First-principles data

| formula | symmetry | system | experiment | functional | remark | result |
|---|---|---|---|---|---|---|
| NbRh | Cmmm | - | NbRh (P4/mmm): volume = 15.38 Å³/atom (diffraction) | r2SCAN | - | V/N 15.7 Å³/atom |
| BaSrPt | I4mm | - | - | r2SCAN | - | mass density 6.378 g/cm³; average nearest-neighbor distance ⟨d<sub>NN</sub>⟩ 3.225 Å; a-axis length 3.838 Å; cell length c 14.85 Å; ⟨d<sub>NN</sub>⟩ (Pt site, 8-fold coordination) 3.238 Å |
| SnCd2Te3 | Pmn21 | - | - | r2SCAN | - | ΔE<sub>f</sub> -0.40 eV/atom |
| ordered ZnS0.25Se0.25Te0.5 | I-42m | - | - | PBE0 | - | V/N 25.0 Å³/atom |
| Ba4SSe3 | P4/mmm | - | - | PBEsol | doubtful | average electron effective mass 0.40 mₑ |
| mercury(II) molybdate | C2/c | - | - | r2SCAN0 | - | theoretical smallest valence-to-conduction band gap at the same k-point 4.821 eV |
| alpha-krypton difluoride | - | - | - | rVV10 | without LO-TO splitting | highest Γ-point phonon frequency 470 1/cm |
| ScTiPt<sub>2</sub> | Pmma | - | - | HSE06 | - | electronic DOS in a window of about ±0.2 eV centered on the Fermi energy 0.455 states/eV per atom |
| Nb<sub>2</sub>MoPt | P4/mmm | - | - | MACE-MPA-0 (machine-learned potential) | - | B<sub>0</sub> 212 GPa |
| Ba<sub>2</sub>SrNa | Cmmm | constrained to the Ba<sub>2</sub>SrCa lattice | - | PBEsol | - | electronic DOS in a window of about ±0.2 eV centered on the Fermi energy 1.313 states/eV per atom; orientationally averaged unscreened plasma frequency 2.727 eV; bulk resistivity × MFP, directional mean 23.29 10⁻¹⁶ Ω m² |
| Mg<sub>2</sub>HgZn<sub>2</sub>Te<sub>5</sub> | R3m | [0001]–[11-20] shear strain: +2.25% | - | PBEsol | - | ΔE vs. the undeformed cell 0.608 meV per atom; shear stress 0.275 GPa |
| SnGe2Sb2Te6 | R3m | at 4 GPa | - | rVV10 | without LO-TO splitting | highest Γ-point phonon frequency 181 1/cm |
| BaBi<sub>2</sub>O<sub>4</sub> | C2/m | 1.5 GPa | - | MACE-MPA-0+D3(BJ) (machine-learned potential) | - | V/N 18.6 Å³/atom |
| Na<sub>3</sub>H<sub>2</sub>At | I4/mmm | biaxial ε<sub>∥</sub> = +1%, (001) plane | - | r2SCAN | - | static dielectric constant 10.6 |
| BaSrPdAg | Amm2 | biaxial ε<sub>∥</sub> = -1%, (001) plane | - | PET-OMat-S (machine-learned potential) | - | lowest zone-center optical phonon frequency (negative if imaginary) 61.60 1/cm |
| CdZnTe<sub>2</sub> | R3m | - | - | r2SCAN+rVV10 | - | ΔE<sub>f</sub> -0.50 eV/atom |
| CdHgSe<sub>2</sub> | P4/mmm | - | - | PET-OMat-S (machine-learned potential) | - | V/N 24.1 Å³/atom |
| Sn4SSeTe2 | Pm | - | - | r2SCAN+rVV10 | - | directional harmonic mean hole mass ⟨1/m<sub>h</sub>*⟩⁻¹ 0.314 mₑ |
| AgHg2BSe4 | I-4 | -1.6% biaxial strain in the (001) plane | - | PBEsol | - | lowest zone-center optical phonon frequency (negative if imaginary) 15.92 1/cm |
| ZrFeIrIn | F-43m | constrained to the TiFeIrIn lattice | - | r2SCAN | - | lowest zone-center optical phonon frequency (negative if imaginary) 206.6 1/cm |
| PdS<sub>6</sub>F<sub>2</sub> | C2/m | - | - | mBJ | - | theoretical smallest valence-to-conduction band gap at the same k-point 2.228 eV |
| GeBiTe<sub>3</sub> | R-3 | constrained to the GeSbTe<sub>3</sub> lattice | - | HSE06+D3(BJ) | - | theoretical smallest valence-to-conduction band gap at the same k-point 0.644 eV |
| Cd4SSeTe2 | R3m | at 3 GPa | - | r2SCAN | - | a-axis length 4.050 Å; cell length c 40.09 Å; mass density 7.139 g/cm³; average nearest-neighbor distance ⟨d<sub>NN</sub>⟩ 2.846 Å; ⟨d<sub>NN</sub>⟩ (Cd site, 6-fold coordination) 2.876 Å |
| lithium hexafluorotitanate | P-31m | [0001]–[1-100] shear strain: +2.25% | - | DD-r2SCANH | - | theoretical E<sub>gap</sub> 9.91 eV |
| WV<sub>2</sub>S<sub>2</sub>Se<sub>4</sub> | Cm | - | - | HSE06+D3(BJ) | - | ΔE<sub>f</sub> -0.86 eV/atom |
| V<sub>4</sub>Mo | R-3m | 8 GPa | - | r2SCAN | without LO-TO splitting | highest Γ-point phonon frequency 282 1/cm |
| PbBeSnTe<sub>3</sub> | Imm2 | - | - | r2SCAN | doubtful: it relaxed to a cell whose proportions differ from the given one's by over 8%; without LO-TO splitting | highest Γ-point phonon frequency 467 1/cm |
| Co4NiAu | P4/mmm | - | - | HSE06 | - | electronic DOS in a window of about ±0.2 eV centered on the Fermi energy 0.352 states/eV per atom; spin polarization near the Fermi level -41.66 %; largest on-site spin moment 2.086 Bohr magnetons |
| PtIn | R-3m | - | - | PET-OMAD-S (machine-learned potential) | - | V/N 17.4 Å³/atom |
| TiNbGe | Pmm2 | - | - | PBEsol | doubtful | orientationally averaged unscreened plasma frequency 3.383 eV |
| Sr<sub>2</sub>Ni<sub>2</sub>In<sub>3</sub>Sn<sub>3</sub> | C2 | - | - | HSEsol | - | electronic DOS in a window of about ±0.4 eV centered on the Fermi energy 0.325 states/eV per atom; enthalpy of mixing ΔH<sub>mix</sub> from the I4mm end members SrNiSn<sub>3</sub> and SrNiIn<sub>3</sub> -20.40 meV per atom |
| CdGeBi2 | I-42d | on the lattice of CdPbBi2 | - | HSE06 | - | electronic DOS in a window of about ±0.2 eV centered on the Fermi energy 0.077 states/eV per atom |